Calculated properties

## LiCdVF6 [P-31c, trigonal]
HSE06 results
volume per atom: 12.3 Å3/atom

## Mn4Fe2Ga3 [C2/m]
r²SCAN results
volume per atom: 13.2 Å3/atom

## MnGaSi [I4/mmm, tetragonal]
r²SCAN results
volume per atom: 13.2 Å3/atom

## TaVSi [Fmmm, orthorhombic], non-spin-polarized
r²SCAN results
volume per atom: 14.7 Å3/atom

## Ag4Hg3Sn2Se9 [P1]
r2SCAN+rVV10 results
volume per atom: 26.9 Å3/atom

## LiPrSb [Pnma, orthorhombic]
r²SCAN results
volume per atom: 25.1 Å3/atom

## NiPtSn2 [P-3m1, trigonal]
r²SCAN results
volume per atom: 18.6 Å3/atom

## InAl2N3 [Cmc2_1, orthorhombic]
r²SCAN results
volume per atom: 11.9 Å3/atom

## Rb2SiP2 [Ibam, orthorhombic]
LAK results
volume per atom: 29.7 Å3/atom

## NiIrO4 [P2/c, monoclinic]
r²SCAN results
volume per atom: 9.9 Å3/atom

## Ba4Cr3O10 [I4/mmm, tetragonal]
r²SCAN results
volume per atom: 13.2 Å3/atom

## BaIn4Se7 [Pmn2_1, orthorhombic]
HSE06 results
volume per atom: 31.8 Å3/atom

## rutile TiO2 [P42/mnm]
r2SCAN+U results
volume per atom: 10.4 Å3/atom
expt.: volume = 10.39 Å³/atom (300 K, diffraction)

## double perovskite Sr2GdRuO6
r²SCAN results
volume per atom: 13.9 Å3/atom

## La4Ni3Sn4 [R3, rhombohedral]
r²SCAN results
volume per atom: 25.1 Å3/atom

## CoGa2 [P4/mmm, tetragonal]
r²SCAN results
volume per atom: 14.6 Å3/atom

## LaRhO3 [Pnma, orthorhombic]
r²SCAN results
volume per atom: 12.5 Å3/atom
expt.: volume = 12.43 Å³/atom (294 K, diffraction)

## Ho3O4Cl [Cmcm]
r2SCAN+rVV10 results
volume per atom: 16.4 Å3/atom

## CeAl2Si2 [P-3m1]
r²SCAN results
volume per atom: 21.2 Å3/atom

## CaCd2Sb2 [P-3m1, trigonal]
r2SCAN+rVV10 results
volume per atom: 28.4 Å3/atom
expt.: volume = 28.44 Å³/atom (diffraction)

## Al4As3P [P-43m, cubic]
r2SCAN+rVV10 results
volume per atom: 22.1 Å3/atom

## GdV2O4 [Pnma, orthorhombic]
HSE06 results
volume per atom: 11.0 Å3/atom

## CaInI3 [Cmcm]
r2SCAN+rVV10 results
volume per atom: 38.9 Å3/atom

## GeTe2 [Ibam, orthorhombic]
rev-vdW-DF2 results
volume per atom: 32.9 Å3/atom